In experiments on OsB2 (Pmmn), the volume is 9.14 Å³/atom (diffraction). PET-OMAD-S (machine-learned potential) gives OsB<sub>2</sub> (osmium diboride) (space group P6<sub>3</sub>/mmc) an atomic volume of 9 Å³ per atom.
Measurements on ScPd3 (Pm-3m) find a volume of 15.63 Å³/atom (diffraction). SevenNet-0 (machine-learned potential) gives L12 ScPd<sub>3</sub> an atomic volume of 16 Å³ per atom.